First-principles data

crystal & space group & theory & result & observed \\
\hline
GeSiO$_{4}$ & P3$_{1}$21 & r2SCAN meta-GGA & calculated direct band gap 5.36 eV & - \\
Lu2O3 & Amm2 & PBE0 & calculated direct band gap 5.29 eV; volumetric mass density 8.10 g/cm3; energy above the convex hull of competing phases 130 meV per atom & Lu2O3 (Ia-3): band gap = 5.5 eV (optical edge), density = 9.4 g/cm³ (powder) \\
antifluorite lithium telluride & Fm$\bar{3}$m & HSE06 hybrid DFT & calculated direct band gap 4.04 eV; calculated E$_{g}$^SOC 2.89 eV; volumetric mass density 3.45 g/cm3; energy above the convex hull of competing phases -241 meV per atom & density = 3.39 g/cm³ (fluorite, X-ray) \\
LaAgTi$_{2}$O$_{6}$ & P2/c & r2SCANh & calculated direct band gap 2.56 eV; volumetric mass density 6.27 g/cm3 & - \\